Compound, Symmetry, Case, Method, Remark, Result, experiment
GaAlN2, P3m1, -, HSE03, -, theoretical band gap 3.87 eV, -
L10 AuAg, P4/mmm, "+3% uniaxial strain along [100], other dimensions held", EAM (force field), without LO-TO splitting, highest-frequency Γ mode without LO–TO splitting 146 cm⁻¹, -
trigonal ordered GaSe0.25S0.75, P3m1, "(0001) biaxial strain, ε = -1.6%", PBE+D3(BJ), -, lowest zone-center optical phonon frequency (negative if imaginary) 19.26 cm⁻¹; ε_∞ (isotropic average) 6.853; directionally averaged long-wavelength refractive index 2.618, -
Al6Se7, P21/m, +1% biaxial strain in the (100) plane, GGA-PBE, -, longest Se–X distance (X = first-shell neighbor) 2.755 angstrom; relative change in the (100) interplanar spacing -0.579 %, -
Co3NiSi8, R-3m, -1% biaxial strain in the (0001) plane, MACE-MPA-0 (machine-learned potential), -, V/N 12.9 Å^3/atom, -
rhombohedral Br12 Cs4 Ga1 Nb1, R-3m, uniaxial strain ε = +0.5% along [1-100], PET-OMAD-S (machine-learned potential), -, elastic strain energy 0.051 meV/atom; longitudinal stress in uniaxial tension (+) or compression (−) 0.093 GPa, -
LaEuO3, P3m1, -, LDA, -, highest spin moment of any atom 6.093 μ_B, -
rhombohedral Pb7 S4 Se3, R-3m, uniaxial strain ε = +2.25% along [0001], GGA-PBE, -, lattice parameter along the a axis 4.279 angstrom; unit-cell parameter c 75.60 angstrom; density 7.544 g/cc; average nearest-neighbor distance 3.045 angstrom; shortest S–X distance (X in the first shell) 3.022 angstrom; longest S–X distance (X = first-shell neighbor) 3.026 angstrom, -
tetragonal ordered Hf0.5Zr0.5O2, P-4m2, "(001) biaxial strain, ε = +1.5%", HSE06@PBE, -, theoretical band gap 6.00 eV, -
orthorhombic O6 Pb2 Sn1 Zr1, Amm2, "(100) biaxial strain, ε = -2.25%", PET-OMAD-S (machine-learned potential), -, V/N 13.6 Å^3/atom, -
tetragonal Ca2 Cu1 Ga1 Se4, I-42m, -, PBEsol+D3(BJ), -, V/N 26.5 Å^3/atom, -
Ge7C, P3m1, -, GGA-PBEsol, -, V/N 20.1 Å^3/atom, -
In3GaTe3Se, Immm, -, r²SCAN, -, ΔH_f -0.37 eV per atom, -
tetragonal Ba1 O1, P4/nmm, -, PBE+D3(BJ), -, V/N 20.3 Å^3/atom, -
orthorhombic perovskite SrHfO3, Pnma, -, PBE0@PBE, -, theoretical min. direct gap 6.813 eV, "SrHfO3 (Pnma): band gap = 6.1 eV (film, spectroscopic ellipsometry)"
CsBiF6, R-3, +1.8% shear strain between [1-100] and [0001], GGA-PBE, doubtful: the differences between the cells may be largely numerical noise or rounding, electron effective mass m* 1.34 m0, -